trigonal ZrHfS2Se2 (P3m1); DD-RSH-CAM; calculated band gap: 1.44 eV
trigonal PtSnTiSe6 (P3m1), +2% uniaxial strain along [1-100], other dimensions held; r2SCAN+rVV10; calculated band gap: 0.00 eV
orthorhombic CoFeSi (Pnma), +1.2% biaxial strain in the (010) plane; GGA-PBEsol; calculated band gap: 0.00 eV
vacancy-ordered double perovskite PtCs2Br6; M06-HF; calculated band gap: 7.06 eV; vs experiment: optical gap 1.88 eV (powder)
trigonal V2ErTl3O8 (P-3m1); PBEsol0; calculated band gap: 4.65 eV
Ba3CaTa4Ir4 (I4mm), +2.4% uniaxial strain along [100]; r²SCAN; calculated band gap: 0.00 eV
ScAu4Sn (F-43m); HSE12; calculated band gap: 0.00 eV
rhombohedral LaKSSe (R3m); PBEsol+D3(BJ); calculated band gap: 2.11 eV
tetragonal TiZr2Ge2 (P4/mbm); GGA-PBEsol; calculated band gap: 0.00 eV
trigonal Sn3SSe3Te2 (P3m1), P3m1 order with 0% unlike pairs; r2SCAN+D3(BJ); calculated band gap: 0.00 eV
rhombohedral In2ScYN4 (R3m), +3% biaxial strain in the (0001) plane; HSE; calculated band gap: 1.81 eV
PbBi2O6 (P-31m); HSE; calculated band gap: 1.48 eV; vs experiment: optical gap 1.92 eV (PbSb2O6 type, diffuse reflectance)